| formula | symmetry | case | functional | remark | result | measured |
|---|---|---|---|---|---|---|
| thortveitite-type indium pyrosilicate | - | +1% uniaxial strain along [001] | PBEsol | without LO-TO splitting | top zone-centre optical mode 1127 cm-1 | unstrained In2Si2O7 (C2/m): highest zone-centre phonon 1175 cm⁻¹ (infrared spectroscopy) |
| orthorhombic Al4N3P | Amm2, orthorhombic | - | vdW-DF2 | - | transverse elastic wave velocity in the polycrystal 5.574 km s⁻¹; ΘD (elastic) 775.3 K | - |
| tetragonal Sr3Ga | P4/mmm, tetragonal | - | HSE12s | - | calculated VBM–CBM gap 0.0 eV | - |
| tetragonal Pd8CuAuIn6 | I4/mmm, tetragonal | -1.5% uniaxial strain along [100], other dimensions held | PBEsol | - | N(E) within ~0.4 eV of EF 0.343 states/eV per atom; E_strain 2.748 meV per atom; uniaxial stress (+ tensile, − compressive) -3.518 GPa | - |